DFT results

* tetragonal CrBaO4 (I41/a, tetragonal): r2SCAN+rVV10 net magnetization 0.00 μ_B/atom
* tetragonal Mg31CuO32 (P4/mmm, tetragonal): DFT-r2SCAN (remark: the magnetic order is undecided) net magnetization 0.02 μ_B/atom
* orthorhombic HfSc2N3 (Immm, orthorhombic): DFT-r2SCAN net magnetization 0.00 μ_B/atom
* NbNi2Ir (Cmcm): DFT-r2SCAN net magnetization 0.00 μ_B/atom
* Ba2NiOsO6 (P-3m1): DFT-r2SCAN (remark: the magnetic order is undecided) net magnetization 0.27 μ_B/atom; vs lab value: saturation moment per atom 0.071 μB (powder, 5 K, SQUID isothermal magnetization)
* rhombohedral PdCa7Sr24O32 (R3m, rhombohedral): PBE0 (remark: the magnetic order is undecided) net magnetization 0.03 μ_B/atom
* orthorhombic ZnH4P2O4 (Pmma, orthorhombic): r2SCAN+rVV10 net magnetization 0.00 μ_B/atom
* monoclinic GaZnCuSe3 (Cm, monoclinic): DFT-HSE06 net magnetization 0.00 μ_B/atom
* orthorhombic ZnSiN2 (Pmc21, orthorhombic): DFT-r2SCAN net magnetization 0.00 μ_B/atom
* cubic ordered Ge0.125Si0.875 (P-43m, cubic): DFT-HSE06 net magnetization 0.00 μ_B/atom
* monoclinic Ti5MgO10 (P21, monoclinic): r2SCAN+U net magnetization 0.00 μ_B/atom
* tetragonal Al2AsSe (P4/mmm, tetragonal): DFT-r2SCAN net magnetization 0.00 μ_B/atom
* Ta15Rh40Ge8 (Cm): revTPSS net magnetization 0.00 μ_B/atom
* orthorhombic Hg2MgSe3 (Imm2, orthorhombic): r2SCAN+rVV10 net magnetization 0.00 μ_B/atom
* cubic BeZn26O27 (F-43m, cubic): DFT-HSE06 net magnetization 0.00 μ_B/atom
* double perovskite WNiBa2O6: r2SCAN+U+rVV10 net magnetization 0.00 μ_B/atom
* hexagonal MnNi2Te3 (P63/mmc, hexagonal): r2SCAN+rVV10 net magnetization 0.00 μ_B/atom
* LiYS2 (R-3m): r2SCAN+rVV10 net magnetization 0.00 μ_B/atom
* half-Heusler SnPdZr: r2SCANh net magnetization 0.00 μ_B/atom
* orthorhombic PdCaSb (Pnma, orthorhombic): DFT-r2SCAN net magnetization 0.00 μ_B/atom
* monoclinic Ni5O6 (C2/m, monoclinic): r2SCAN+U+rVV10 (remark: the magnetic order is undecided) net magnetization 0.18 μ_B/atom
* orthorhombic In9Ir4Sc11 (Cmmm, orthorhombic): r2SCAN+rVV10 (remark: the magnetic order is undecided) net magnetization 0.03 μ_B/atom
* monoclinic HfGe2O6 (C2/c, monoclinic): DFT-HSE06 net magnetization 0.00 μ_B/atom
* SrBi2Te4 (R-3m): DFT-r2SCAN net magnetization 0.00 μ_B/atom